Calculated properties

When Fe4Pd6ZnAg (I4/mmm) is calculated with v2-sregTM, the electronic DOS in a window of about ±0.4 eV centered on the Fermi energy is 0.668 states/eV per atom, the spin polarisation near the Fermi level is -56.80 % and the largest atomic spin magnetic moment is 3.092 μB.
We ran rVV10 on Sr8RuIr3 (Pm-3m) (+2% strain applied along the [111] axis) and found that its electronic DOS in a window of about ±0.4 eV centered on the Fermi energy is 0.789 states/eV per atom, its strain energy per atom is 0.754 meV per atom and its σ_uniaxial (tensile > 0) is 0.410 GPa.
When YCuTe2O8 (P-1) (at the lattice parameters of YCuW2O8) is calculated with SOGGA, the electronic DOS in a window of about ±0.4 eV centered on the Fermi energy is 0.215 states/eV per atom.
We ran PBEsol on Ta4AlGa3B4 (Cm) (remark: doubtful: it relaxed to a cell whose proportions differ from the given one's by over 8%) and found that its electronic DOS in a window of about ±0.4 eV centered on the Fermi energy is 0.357 states/eV per atom, its G_Hill is 120.8 GPa, its isotropic Young's modulus in the Voigt–Reuss–Hill (VRH) scheme is 302.1 GPa, its highest Γ-point phonon frequency of the simulation cell is 837.6 1/cm, its ΔE_mix vs. Cmcm TaAlB and Cmcm TaGaB is -1.602 meV per atom and its Poisson's ratio (Hill) is 0.251.
We ran PBEsol on La4Pd2Zn3Ag3 (Fmm2) and found that its electronic DOS in a window of about ±0.4 eV centered on the Fermi energy is 0.706 states/eV per atom.
When CrTiHfN3 (Imm2) is calculated with PBEsol, the electronic DOS in a window of about ±0.4 eV centered on the Fermi energy is 0.379 states/eV per atom, the spin polarisation near the Fermi level is -12.98 % and the largest atomic spin magnetic moment is 2.023 μB.
We ran r2SCAN on HfMoTi2S8 (P3m1) and found that its electronic DOS in a window of about ±0.4 eV centered on the Fermi energy is 0.265 states/eV per atom.
We ran LDA on HfTiTa6Si4 (Amm2) and found that its electronic DOS in a window of about ±0.4 eV centered on the Fermi energy is 0.587 states/eV per atom.
We ran PBEsol on TaVRh2 (P4/mmm) and found that its electronic DOS in a window of about ±0.4 eV centered on the Fermi energy is 0.971 states/eV per atom, its highest Γ-point phonon frequency of the simulation cell is 256.7 1/cm and its ΔE_mix vs. P4/mmm VRh and P4/mmm TaRh is -5.083 meV per atom.
We ran r2SCAN on TaMo2WN2 (P4mm) and found that its electronic DOS in a window of about ±0.4 eV centered on the Fermi energy is 0.334 states/eV per atom and its highest Γ-point phonon frequency of the simulation cell is 605.7 1/cm.
When yttrium monosilicide (YSi) (P2_1/m) is calculated with LDA, the electronic DOS in a window of about ±0.4 eV centered on the Fermi energy is 0.542 states/eV per atom.
We ran PBEsol on MnB2 (P63/mmc) (on the lattice of WB2) and found that its electronic DOS in a window of about ±0.4 eV centered on the Fermi energy is 0.591 states/eV per atom, its spin polarisation near the Fermi level is 33.21 % and its largest atomic spin magnetic moment is 2.006 μB. When unstrained MnB2 (P6/mmm) is measured, the ordered moment is 2.6 μB (powder, for Mn, neutron diffraction).